DFT results

| Formula | Symmetry | System | experiment | Theory | Remark | Net moment [μB per atom] |
|---|---|---|---|---|---|---|
| Ti2Nb3CrN6 | P3m1 | -2% uniaxial strain along [11-20] | - | WC | - | 0.18 |
| iron nickel boride FeNiB2 | Imma | biaxially strained by +1.5% in the (001) plane | - | PBE | - | 0.20 |
| NaVPO5 | C2/c | magnetic ordering: ferromagnetic | - | AM05 | - | 0.12 |
| CoCuZnAl intermetallic | P4mm | external pressure of 8 GPa | - | PBE | - | 0.04 |
| magnesium nickel oxide MgNiO2 | P-3m1 | - | - | PBEsol+U | - | 0.50 |
| lutetium iron oxide LuFe2O4 | C2/m | biaxially strained by -2% in the (001) plane | unstrained LuFe2O4 (charge-ordered layered rhombohedral-derived, R-3m): saturation moment per atom = 0.4143 μB (magnetisation) | PBE | - | 0.00 |
| tantalum vanadium oxide TaVO4 | Cmmm | biaxially strained by +1.6% in the (001) plane | - | r2SCAN | - | 0.33 |
| Co2NbWO8 | C2/m | - | - | r2SCAN | - | 0.01 |
| V2SSeTe2 | P3m1 | - | - | rev-vdW-DF2 | - | 0.28 |
| VNbSe4 | P-6m2 | - | - | r2SCAN | - | 0.15 |
| cubic SrRuO3 | - | - | SrRuO3 (orthorhombic distorted perovskite (GdFeO3 type), Pnma): saturation moment per atom = 0.28 μB (high-field magnetization) | r2SCAN | not the ground state; doubtful | 0.46 |
| L10 CoPt | P4/mmm | - | net moment = 1.2 μB/atom | PBEsol | - | 1.10 |
| Bi2MnFeO6 | R3 | - | - | revPBE | - | 0.73 |
| YMn6Sn6 intermetallic | P6/mmm | - | - | SCAN | - | 1.37 |
| calcium nickel vanadium oxide Ca2NiVO6 | Fm-3m | - | - | r2SCAN | - | 0.10 |
| titanium bromide TiBr3 | - | two-dimensional (2D) nanosheet, ε = +1.5% along the shortest lattice translation, zero transverse strain | - | PBEsol | - | 0.25 |